| formula | symmetry | system | functional | remark | result | experiment |
|---|---|---|---|---|---|---|
| SrAuAs | P-6m2 | (0001) in-plane biaxial strain of +2.4% | DFT (PBEsol) | - | mean atomic volume 25.2 Å3/atom | - |
| La2Sn2O7 pyrochlore | - | under uniaxial strain of -1% in the [001] direction | PBE0 | - | calculated electronic band gap 5.14 eV | unstrained La2Sn2O7 (cubic, Fd-3m): optical gap = 3.93 eV (hydrothermal powder, 13 nm crystallites, from absorption edge, UV-vis diffuse reflectance) |
| NbSnPtS6 | P3m1 | - | DFT-LDA | - | mean atomic volume 19.0 Å3/atom | - |
| TiNiAl3 | P3m1 | - | SevenNet-l3i5 (machine-learned potential) | - | mean atomic volume 16.0 Å3/atom | - |
| MoSi2-type Ti2Pd | I4/mmm | +2.25% shear strain between [100] and [001] | DFT (r2SCAN) | - | nearest-neighbor distance averaged over all atoms 2.710 Å; shortest center-to-vertex distance in the Pd coordination polyhedron 2.710 Å; maximum first-shell Pd–neighbour separation r_max 2.760 Å | - |
| Co4Ag3Al | Cm | - | DFT (r2SCAN) | - | average DOS within approximately ±0.2 eV of the Fermi level 0.553 states/eV per atom; spin polarization near EF -46.60 %; maximum atom-resolved spin moment 1.932 μ_B | - |
| Te | P21 | - | r²SCAN+D3(BJ) | - | relative energy E_rel (reference: P41 structure) 18.80 meV atom⁻¹ | - |
| Ba2PdIn7 | P-4m2 | - | MS0 | doubtful: it includes the strain energy of another functional's geometry | formation enthalpy -0.51 eV atom⁻¹ | - |
| 2H-GaAs | - | (11-20) in-plane biaxial strain of +3% | hybrid DFT (HSE06) | - | me* 0.05 mₑ | unstrained GaAs (phase not stated): electron mass = 0.067 m_e (Γ minimum) |
| Cd3Zn3S2Se4 | Cm | - | HSEsol | - | calculated minimum direct band gap 1.887 eV | - |
| Ni4AgSe8 | F-43m | under uniaxial strain of +2.4% in the [111] direction | hybrid DFT (HSE06) | - | calculated electronic band gap 0.00 eV | - |
| As2Se3 | C2/m | under uniaxial strain of -2% in the [010] direction | HSE06+D3 | - | lattice constant a 13.83 Å; lattice parameter b 3.631 Å; unit-cell edge length c 9.598 Å; ρ 5.343 g/cm3; nearest-neighbor distance averaged over all atoms 2.450 Å; shortest center-to-vertex distance in the Se coordination polyhedron 2.403 Å | As2Se3 (C2/m): a = 13.37, b = 3.73, c = 9.31 Å (powder, diffraction, on the paper's own axes); unstrained As2Se3 (amorphous, glass): density = 4.69 g/cm³ |
| LiLuNiGe | F-43m | keeping the LiLuNiSi lattice | DFT (r2SCAN) | - | calculated minimum direct band gap 1.171 eV | - |
| Pb2MnWO6 | Fm-3m | - | hybrid DFT (HSE06) | - | maximum atom-resolved spin moment 4.547 μ_B | - |
| BaSrGa2 | P2/m | P-1 ordered phase, 56% dissimilar pairs | PET-MAD-S 1.6 (machine-learned potential) | doubtful: the cells may differ in a second way, such as a distortion that only some of them made, so their differences needn't come from the stated change | relative energy vs. Cmcm ordering -6.312 meV atom⁻¹ | - |
| Al2Zr2Se3S3 | Pm | - | DFT (r2SCAN) | - | B0 48 GPa | - |
| zinc-blende MgSe | F-43m | +3% biaxial strain in the (001) plane, other dimensions held | hybrid DFT (HSE06) | - | calculated electronic band gap 3.31 eV | unstrained MgSe (zincblende, F-43m): band gap = 4.0 eV |
| cubic LaAlO3 | Pm-3m | - | DFT (r2SCAN) | - | formation enthalpy -3.68 eV atom⁻¹ | La2Al2O6 (R-3c): formation enthalpy = -3588 kJ/mol (298 K) |
| CsNaCd2Sb2 | P-3m1 | under uniaxial strain of +1.5% in the [1-100] direction | DFT (PBEsol) | - | average DOS within approximately ±0.2 eV of the Fermi level 0.077 states/eV per atom; E_strain 0.982 meV atom⁻¹; axial stress under uniaxial loading (tensile positive) 0.717 GPa | - |
| Ag2CuF4 | Cmce | (001) in-plane biaxial strain of +0.5% | PBEsol+DMFT | - | largest long-lived d-shell local moment in the paramagnetic state 0.938 μ_B; max. instantaneous d moment 0.981 μ_B | - |
| m-Nb12O29 | - | (100) in-plane biaxial strain of -1.6% | DFT (PBEsol) | - | mean atomic volume 13.7 Å3/atom | unstrained Nb12O29 (C2/m): volume = 13.96 Å³/atom (diffraction) |
| Gd2Pd6In | P-3m1 | -1.5% uniaxial strain along [0001] | DFT (r2SCAN) | - | spin polarization near EF 9.22 %; maximum atom-resolved spin moment 7.093 μ_B; E_strain 0.914 meV atom⁻¹; axial stress under uniaxial loading (tensile positive) -1.035 GPa | - |
| Zn2LaSi2 | P4/mmm | - | DFT (PBEsol) | - | average DOS within approximately ±0.2 eV of the Fermi level 0.338 states/eV per atom | - |
| Ni2AgAl4 | I4mm | - | DFT (PBEsol) | - | formation enthalpy -0.32 eV atom⁻¹ | - |
| Rb2Sb2OSe3 | P1 | - | MACE-MPA-0 (machine-learned potential) | - | GH 4.49 GPa; Hill-averaged Young's modulus 11.76 GPa; Hill-averaged Poisson ratio 0.309; polycrystalline longitudinal sound velocity 2.060 km/s; polycrystalline shear wave velocity 1.082 km/s; Debye characteristic temperature from elastic data 109.0 K | - |
| Sc6S2Se2Te5 | C2/m | at 1.5 gigapascals | HSE06+D3 | - | mean atomic volume 26.0 Å3/atom | - |
| tetragonal rutile SnO2 | - | [110] axis strained by +1.6%, remaining dimensions unchanged | hybrid DFT (HSE06) | - | nearest-neighbor distance averaged over all atoms 2.063 Å; shortest center-to-vertex distance in the O coordination polyhedron 2.057 Å; maximum first-shell O–neighbour separation r_max 2.093 Å | - |
| Cu2Cd2PSb | R3m | - | DFT (PBEsol) | - | mean atomic volume 20.4 Å3/atom | - |
| Rb2Au6SnGe | R3m | - | hybrid DFT (HSE06) | doubtful: it includes the strain energy of another functional's geometry | formation enthalpy -0.22 eV atom⁻¹ | - |
| Hg3ZnS2Se2 | P3m1 | - | LAK | doubtful: it includes the strain energy of another functional's geometry | formation enthalpy -0.24 eV atom⁻¹ | - |
| Mg3Sc4Al | P4/mmm | - | hybrid DFT (HSE06) | - | B0 58 GPa | - |
| AgMnSnSe4 | Imma | - | hybrid DFT (HSE06) | doubtful | mean atomic volume 24.6 Å3/atom | - |